PET-OMat-S (machine-learned potential) gives TaAs (space group P63/mmc) an average volume per atom of 18 Å³/atom.
DFT (PBEsol) gives InSbSn (space group #156) an average volume per atom of 28 Å³/atom.
r²SCAN+rVV10 predicts that HfIr2Ni2Zr (space group #6) has an average volume per atom of 16 Å³/atom.
HSE06 hybrid DFT predicts that O6S2SeYb6 (space group #162) has an average volume per atom of 16 Å³/atom.
r2SCAN meta-GGA predicts that CdMg2Te4Zn (space group #160) has an average volume per atom of 33 Å³/atom.
HSE06 hybrid DFT gives Ti2NbCo (space group Cmmm) an average volume per atom of 15 Å³/atom.
MACE-MPA-0 (machine-learned potential) predicts that AlLa2Pt (space group #160) has an average volume per atom of 25 Å³/atom.
r²SCAN+D3(BJ) gives AsBa4P3Pt8 (space group #21) an average volume per atom of 26 Å³/atom.
In the lab, LiO (P63/mmc) shows a volume of 8.37 Å³/atom (diffraction). HSE06 hybrid DFT predicts that LiO (space group #12) has an average volume per atom of 9 Å³/atom.
MACE-MPA-0 (machine-learned potential) gives Cu2P (space group Fm-3m) an average volume per atom of 14 Å³/atom.
EAM (force field) predicts that Fe4Pt5Ni (space group P4/mmm) has an average volume per atom of 13 Å³/atom.
DFT-LDA predicts that K2MgSnTe4 (space group I-42m) has an average volume per atom of 31 Å³/atom.
Experiment gives GeTe (Fm-3m) a volume of 27.27 Å³/atom (diffraction). r2SCAN meta-GGA gives GeTe (space group #83) an average volume per atom of 33 Å³/atom.
r2SCAN meta-GGA predicts that TaNbPt4 (space group Cmmm) has an average volume per atom of 16 Å³/atom.
PET-OMat-S (machine-learned potential) predicts that AlGa5Ni8Pd2 (space group #139) has an average volume per atom of 12 Å³/atom.
DFT (PBEsol) predicts that AgPd6Zn2 (space group #69) has an average volume per atom of 14 Å³/atom.